Crystal  Symmetry  System  Method  Remark  Result  experiment
Br6Cs2GeHg  P4/mmm  -  MS2  -  density of states within about 0.4 eV of the Fermi energy 0.062 states/eV per atom  -
Al7BaCaGa  P2  +2% biaxial strain parallel to (010)  SevenNet-l3i5 (machine-learned potential)  -  ΔE vs. the undeformed cell 3.858 meV per atom; average of the two in-plane principal stresses (tension taken as positive) 1.361 GPa  -
AlInPSb  Pmm2  -  PBEsol  -  mass per unit volume 4.533 g/cm3; mean distance to the closest neighbouring atom 2.522 Å; lattice parameter a 4.203 Å; lattice parameter b 4.271 Å; lattice parameter c 6.010 Å; mean bond length between the Al site and its 4 nearest neighbours 2.535 Å  -
O4SiSn  Pmmm  -  MACE-MPA-0 (machine-learned potential)  -  formation energy from the elements -2.07 eV atom⁻¹  -
SeSiSr3  P3m1  -  PBE+D3(BJ)  -  electron effective mass 0.19 m_0  -
CuNi  Cmmm  under 6 GPa  EAM (force field)  -  volume per atom 11.1 Å3/atom  -
zinc-blende tin carbide  -  -  PBEsol  doubtful  average high-frequency dielectric constant 10.32; static refractive index n(0) averaged over directions 3.212  -
Pb6S5Se  P-3m1  +3% biaxial strain parallel to (0001)  PBE  doubtful: the gap is so narrow that the bands may be inverted  electron effective mass 0.16 m_0  -
CaMgP4V2  P4/mmm  -  PBE  -  min. optical phonon freq. at Γ (imag. as negative) -150.8 cm⁻¹  -
Hg5SSe4  I-4m2  -  PET-OMAD-S (machine-learned potential)  -  bulk modulus 51 GPa  -
CuMoTi  F-43m  same cell size and shape as TiMoAl  r2SCAN  -  mean distance to the closest neighbouring atom 2.637 Å; mean bond length between the Cu site and its 4 nearest neighbours 2.637 Å  -
TaFeB3  Cmcm  -  PBE  -  net magnetization 0.11 Bohr magnetons per atom  -
Cs4IrPtF12  P-3m1  -  r2SCAN  doubtful: it includes the strain energy of another functional's geometry  formation energy from the elements -2.42 eV atom⁻¹  -
In3GaN4  Pm  +2% biaxial strain in the (010) plane  PBEsol  -  volume per atom 14.7 Å3/atom  -
sulfur  P3221  +3% axial strain in the [1-100] direction  GW (G0W0 from PBE)  -  calculated direct band gap 3.257 eV  -
Al3AsP2  P3m1  -  PBEsol+D3  -  formation energy from the elements -0.52 eV atom⁻¹  -
Mo4S3Te5  Pm  -1.5% biaxial strain parallel to (001)  PBE+D3(BJ)  -  lattice parameter a 5.989 Å; lattice parameter b 3.287 Å; lattice parameter c 13.07 Å; mass per unit volume 7.219 g/cm3; mean distance to the closest neighbouring atom 2.554 Å; shortest Te–neighbor distance in the first coordination shell 2.695 Å  -
As2BaO8Pb2  P1  +1% biaxial strain parallel to (010)  PBE  -  hole eff. mass (directional harmonic avg.) 1.756 m_0; ΔE vs. the undeformed cell 0.829 meV per atom; average of the two in-plane principal stresses (tension taken as positive) 0.788 GPa  -
MoSeTe  R3m  +4.5% shear deformation between [1-100] and [0001]  PBE+D3(BJ)  -  hole eff. mass (directional harmonic avg.) 1.050 m_0; ΔE vs. the undeformed cell 4.252 meV per atom; stress in shear 1.460 GPa  -
NbMo2S3Se3  P3m1  -  LAK  doubtful: it includes the strain energy of another functional's geometry  formation energy from the elements -0.83 eV atom⁻¹  -
zinc-blende indium antimonide  F-43m  +2% axial strain in the [001] direction  PBE  -  ΔE vs. the undeformed cell 1.382 meV per atom; longitudinal stress in uniaxial tension (+) or compression (−) 0.742 GPa  -
O6Sc3Ti  P-62m  same cell size and shape as Y3TiO6  WC  -  density of states within about 0.2 eV of the Fermi energy 0.651 states/eV per atom; spin polarisation in the vicinity of the Fermi level 43.52 %; maximum spin magnetic moment on a single atom 0.291 μ_B  -
Co4NiSi4V3  Pm  -2.4% biaxial strain parallel to (001)  PET-OMat-S (machine-learned potential)  -  ΔE vs. the undeformed cell 13.19 meV per atom; average of the two in-plane principal stresses (tension taken as positive) -7.570 GPa  -
GaNi6Sn  P-6m2  +1.2% biaxial strain parallel to (0001)  LDA  -  ΔE vs. the undeformed cell 3.365 meV per atom; average of the two in-plane principal stresses (tension taken as positive) 4.120 GPa  -
IrPt7  Cmmm  -  PBEsol  -  volume per atom 14.9 Å3/atom  -
MoSTe  -  two-dimensional structure, -1.5% equibiaxial in-plane strain  PET-MAD-S 1.6 (machine-learned potential)  without LO-TO splitting  top zone-centre optical mode 393 cm⁻¹  -
AlGa3P4  P-43m  -  PET-MAD-S 1.6 (machine-learned potential)  -  volume per atom 20.3 Å3/atom  -
MoO6W  P4mm  +1.5% biaxial strain parallel to (001)  PBE  without LO-TO splitting  top zone-centre optical mode 933 cm⁻¹  -
Co2Rh  I4/mcm  -  PET-OMat-S (machine-learned potential)  without LO-TO splitting  top zone-centre optical mode 328 cm⁻¹  -
cubic Laves phase lanthanum dialuminide  -  -  PW91  doubtful: it includes the strain energy of another functional's geometry  formation energy from the elements -0.50 eV atom⁻¹  formation enthalpy = -36 kcal/mol (298 K)
Lu2N2S2Zr  P-6m2  same cell size and shape as Y2ZrN2S2  PBE  -  mean distance to the closest neighbouring atom 2.456 Å; mean bond length between the Lu site and its 6 nearest neighbours 2.613 Å  -
Ba2O6TiZr  P4/mmm  under 12 GPa  PBEsol  -  calculated Eg 1.93 eV  Ba2O6TiZr (alloy, Pm-3m) at ambient pressure: band gap = 3.3 eV (diffuse reflectance)